Calculations on CSi5 (space group P-6m2) (-0.5% biaxial strain in the (0001) plane) with Tersoff (force field) yield an E_strained − E_unstrained of 0.612 meV per atom and a direction-averaged in-plane stress σ_ip (positive for tension) of -1.204 GPa.
With DFT-PBEsol, we obtain for ordered In0.25Ga0.75As0.75Sb0.25 (space group Cm, monoclinic) (uniaxial strain ε = +4.5% along [001]) an E_strained − E_unstrained of 13.48 meV per atom and a σ_uniaxial (tensile > 0) of 3.757 GPa.
Experimentally, HfSiO4 (hafnon, zircon type, I41/amd) has a density of 7 g/cm³. With DFT-PBEsol, we obtain for HfSiO4 (space group F-43m, cubic) a mass density of 3.281 g/cm^3, an average distance from each atom to its closest neighbor of 1.672 Å, a unit-cell parameter a of 8.182 Å and a mean distance d_avg of the 4 nearest atoms from the Hf site of 1.920 Å.
Calculations on sinoite (Si2N2O) (uniaxial strain ε = +1.2% along [100]) with DFT (LDA) yield a m_e* of 0.48 m₀.
Calculations on NbWMo5 (space group Fmm2, orthorhombic) (uniaxial strain ε = +0.8% along [001]) with DFT-PBEsol yield a DOS within ~0.2 eV of E_F of 0.523 states/eV per atom, an E_strained − E_unstrained of 0.794 meV per atom and a σ_uniaxial (tensile > 0) of 2.410 GPa.
Calculations on ScTaC2 (space group R-3m, rhombohedral) (+1.6% isotropic strain within the (0001) plane) with DFT-PBEsol yield a DOS within ~0.2 eV of E_F of 0.151 states/eV per atom, an average band velocity magnitude at E_F of 5.803 10⁵ m/s, an E_strained − E_unstrained of 9.687 meV per atom and a direction-averaged in-plane stress σ_ip (positive for tension) of 8.211 GPa.
With DFT (LDA), we obtain for ordered Sn0.5Ge0.5 (space group P6_3mc, hexagonal) a ΔE relative to P-3m1 of -80.22 meV per atom.
Experiment gives unstrained CaI2 (P-3m1) a band gap of 6.0 eV. Calculations on CaI2 (space group P63mc) (on the lattice of CdI2) with HSE06@PBE yield a calculated E_gap of 4.3 eV.
Calculations on CaTiO3 (space group Pm-3m) (on the lattice of PbTiO3) with DFT-PBEsol yield a m_e* of 0.56 m₀.
Measurements on unstrained CoN (zincblende, F-43m) find a = 4.297 Å. Calculations on CoN (space group F-43m) (-3.6% uniaxial strain along [111]) with DFT-PBE yield a unit-cell parameter a of 4.238 Å, a mass density of 6.378 g/cm^3, an average distance from each atom to its closest neighbor of 1.809 Å, a minimum first-shell distance around Co of 1.809 Å, a distance from Co to its farthest first-shell neighbor of 1.844 Å and a mean ε_trans of 1.392 %.
With DFT-PBEsol, we obtain for GeSn2N4 (space group R3m, rhombohedral) a bulk modulus of 188 GPa.
With rev-vdW-DF2, we obtain for ScBN2 (space group Cmm2, orthorhombic) a ΔH_f of -0.7 eV atom⁻¹.
Calculations on Ag5CuSn2 (space group Pmm2, orthorhombic) (uniaxial strain ε = +1.5% along [100]) with SevenNet-l3i5 (machine-learned potential) yield an E_strained − E_unstrained of 0.465 meV per atom and a σ_uniaxial (tensile > 0) of 0.508 GPa.
As measured, Mg2SiO4 (forsterite, Pnma) has a band gap of 8.4 eV (single crystal). Calculations on Mg2SiO4 (space group P-3m1) with HSE06+D3(BJ) yield a calculated E_gap of 6.6 eV.
With DFT-r2SCAN, we obtain for TaWCo4 (space group F-43m, cubic) a DOS within ~0.2 eV of E_F of 0.912 states/eV per atom, a spin polarisation of the electronic states near the Fermi level of 2.08 % and a largest on-site spin moment of 1.629 Bohr magnetons.
With DFT-r2SCAN, we obtain for Cd3S2Se (space group P3m1, trigonal) a m_e* of 0.13 m₀.
Calculations on KLaHfTiO6 (space group F-43m, cubic) with LAK yield a V/N of 13 Å3/atom.
With DFT-PBE, we obtain for AlSc3O6 (space group R3, rhombohedral) a m_e* of 2.42 m₀.
With DFT-PBE, we obtain for HoNi4In2Ge4 (space group I-42m, tetragonal) a ΔH_f of -0.3 eV atom⁻¹.
Calculations on ScGaO3 (space group R-3) (R-3 order with 25% unlike pairs) with MACE-MPA-0 (machine-learned potential) yield a total energy with respect to the R3c-ordered phase of 1.979 meV per atom.
With DFT-PBEsol, we obtain for ordered In0.25Al0.75As (space group Amm2, orthorhombic) (-1.5% isotropic strain within the (010) plane) a V/N of 24 Å3/atom.
With GFN1-xTB (tight binding), we obtain for Mo3ReS8 (space group P-6m2, hexagonal) (uniaxial strain ε = +2% along [11-20]) a calculated E_gap of 0.0 eV.
Calculations on delafossite AgInO2 with DFT (LDA) yield a lowest zone-center optical phonon frequency (negative if imaginary) of 87.80 cm-1.
With DFT-r2SCAN, we obtain for HfNbB4 (space group P6/mmm, hexagonal) a bulk modulus of 276 GPa.
With PBE+D3(BJ), we obtain for W2MoVS8 (space group Pmm2) (-0.75% biaxial strain in the (010) plane) a V/N of 17 Å3/atom.
With MACE-MPA-0 (machine-learned potential), we obtain for CuMnP (space group P4/nmm, tetragonal) a bulk modulus of 86 GPa.
Calculations on KYGa2Sb2 (space group Pmm2, orthorhombic) (P = 4.5 GPa) with DFT-PBE yield a unit-cell parameter a of 3.916 Å, a length of lattice vector b of 4.237 Å, a c of 9.331 Å, a mass density of 5.480 g/cm^3, an average distance from each atom to its closest neighbor of 2.831 Å and a minimum first-shell distance around Ga of 2.580 Å.
Calculations on InAlNSb (space group R3m) (-2.25% uniaxial strain along [1-100], other dimensions held) with DFT-PBE (remark: doubtful) yield an E_strained − E_unstrained of 2.822 meV per atom.
Calculations on InBSb2 (space group R3m, rhombohedral) with PET-OMAD-S (machine-learned potential) yield a V/N of 25 Å3/atom.
As measured, Fe (Im-3m) has a volume of 11.70 Å³/atom (8 K, diffraction). Calculations on Fe (space group Fm-3m, cubic) with EAM (force field) yield a V/N of 12 Å3/atom.
Experiment gives MoO3 (molybdite, Pnma) a density of 4.71 g/cm³ (299 K, X-ray density). With rev-vdW-DF2, we obtain for MoO3 (space group Cmcm, orthorhombic) a unit-cell parameter a of 3.768 Å, a c of 3.747 Å, a mass density of 4.697 g/cm^3, an average distance from each atom to its closest neighbor of 1.802 Å and a shortest Mo–X distance (X any atom) of 1.679 Å.
Calculations on anatase TiO2 (space group I41/amd) (-2% uniaxial strain along [110]) with DFT-PBEsol yield a lowest zone-center optical phonon frequency (negative if imaginary) of 145.1 cm-1.